DFT results

compound & space group & case & method & V/N [Å³/atom] & experiment \\
\hline
orthorhombic SnPbSi4Ge6 & Pmm2 & (2+2) SL & PET-MAD-S 1.6 (machine-learned potential) & 24 & - \\
rhombohedral ordered Al0.25In0.25Ga0.5Sb0.25As0.75 & R3m & (2+2) SL & SevenNet-0+D3(BJ) (machine-learned potential) & 26 & - \\
tetragonal ordered AlAs0.5P0.5 & P-4m2 & (3+3) SL & PBEsol & 22 & - \\
monoclinic SnPtS2SeTe & Pm & (2+2) SL & PBEsol & 23 & - \\
hexagonal ordered W0.5Mo0.5N & P6_3/mmc & - & PBEsol & 10 & - \\
diamond cubic silicon & - & - & PBE & 21 & volume 20.02 Å³/atom (diffraction) \\
trigonal ordered Hg0.5Zn0.5S & P3m1 & - & PET-MAD-S 1.6+D3(BJ) (machine-learned potential) & 22 & - \\
Zn2SeS & P3m1 & 2 + 2 superlattice & PBE & 22 & - \\
tetragonal ordered Cd0.5Hg0.5O & P4/mmm & (1+1) SL & PET-OMat-S (machine-learned potential) & 14 & Cd0.5Hg0.5O (C2/m): volume 15.04 Å³/atom (diffraction) \\
antiperovskite Sr3SnO & - & - & PBE+D3 & 27 & - \\
tetragonal ThSiTe & I4/mmm & - & r2SCAN & 27 & - \\
Ag2InSn & P2/m & 1 + 1 superlattice & PBE+D3(BJ) & 21 & - \\
MoWGe2Si2 & P4mm & 2 + 2 superlattice & PBE & 15 & - \\
tetragonal ordered TiTa0.5Nb0.5Ru2 & P4/mmm & (1+1) SL & PBEsol & 15 & - \\
fluorite-type nickel disilicide & - & - & GFN1-xTB (tight binding) & 15 & volume 13.17 Å³/atom (diffraction) \\
wurtzite gallium(III) nitride & - & - & MACE-MPA-0 (machine-learned potential) & 12 & volume 11.52 Å³/atom (diffraction) \\
hexagonal lanthanum(III) bromide & - & - & MS2 & 31 & volume 30.98 Å³/atom (diffraction) \\
Ba2Ag2BiAs & P-6m2 & 1 + 1 superlattice & PET-MAD-S 1.6 (machine-learned potential) & 31 & - \\
monoclinic ordered Cd0.75Zn0.25S0.5Se0.5 & Pm & - & PET-MAD-S 1.6 (machine-learned potential) & 25 & - \\
InGaAl2N4 & Pm & 2 + 2 superlattice & PBE & 12 & - \\
TaNbC2 & P-3m1 & - & SevenNet-0 (machine-learned potential) & 11 & - \\
monoclinic ordered Ta0.5Nb0.5Re & C2/m & - & MACE-MPA-0 (machine-learned potential) & 16 & - \\
CoPtNi & P3m1 & - & PET-OMat-S (machine-learned potential) & 13 & - \\
A15 Mo3Al & Pm-3n & - & r2SCAN & 15 & - \\
monoclinic PtPdTe2S2 & Pm & - & optB88-vdW & 22 & - \\
orthorhombic PdRuFe4 & Cmmm & (1+1) SL & PBE & 13 & - \\
tetragonal ordered GaAs0.5P0.5 & P-4m2 & (4+4) SL & PET-OMAD-S (machine-learned potential) & 21 & - \\
WSeS & P-6m2 & 4 + 4 superlattice & PET-OMat-S+D3(BJ) (machine-learned potential) & 19 & - \\
orthorhombic WSiGe & Cmmm & (1+1) SL & PET-MAD-S 1.6 (machine-learned potential) & 14 & - \\
CuNiMnIn & P4/mmm & 2 + 2 superlattice & PBEsol & 14 & - \\
rock-salt cesium bromide & Fm-3m & - & PBE & 50 & - \\
Co2Ir2NiCu3 & P1 & 2 + 2 superlattice & PBE & 12 & - \\